DFT results

We ran HSE06 on RbBi2Br7 [P-1] and found that its calculated band-gap energy is 3.70 eV. When orthorhombic Y3AgC [No. 62] is calculated with r²SCAN, the calculated band-gap energy is 0.00 eV. When rhombohedral La2CS [No. 166] is calculated with HSE06, the calculated band-gap energy is 0.27 eV. We ran HSE06 on monoclinic Sr2AgFe2N3 [No. 15] and found that its calculated band-gap energy is 1.32 eV. When rhombohedral FeCrO3 [No. 148] is calculated with HSE06, the calculated band-gap energy is 2.75 eV. When FeCrO3 (alloy, R-3c) is measured, the band gap is 1.67 eV (diffuse reflectance at room temperature). We ran r2SCAN+rVV10 on monoclinic Tl2Tm2PaS6 [No. 12] (remark: 4f levels left out) and found that its calculated band-gap energy is 0.63 eV. We ran HSE06 on hexagonal ScHSe [No. 187] and found that its calculated band-gap energy is 1.48 eV. When monoclinic Ba2GaBiO [No. 11] is calculated with HSE06, the calculated band-gap energy is 0.41 eV. We ran HSE06 on Cs2Au2Tl2O [C2/m] and found that its calculated band-gap energy is 0.00 eV. When Sr2CdAsP [Cmc21] is calculated with HSE06, the calculated band-gap energy is 1.48 eV. We ran HSE06 on monoclinic Sr3Mn2PuO9 [No. 12] and found that its calculated band-gap energy is 1.39 eV. We ran r2SCAN+U on monoclinic Co3FeO8 [No. 9] and found that its calculated band-gap energy is 0.19 eV. When AlSiS [R-3m] is calculated with HSE06, the calculated band-gap energy is 1.49 eV. When rock-salt HfC [Fm-3m] is calculated with HSE06, the calculated band-gap energy is 0.00 eV. We ran HSE06 on tetragonal Ba2Ca2P2Se [No. 139] and found that its calculated band-gap energy is 1.01 eV. We ran HSE06 on rhombohedral NaAgCl2 [No. 166] and found that its calculated band-gap energy is 4.10 eV.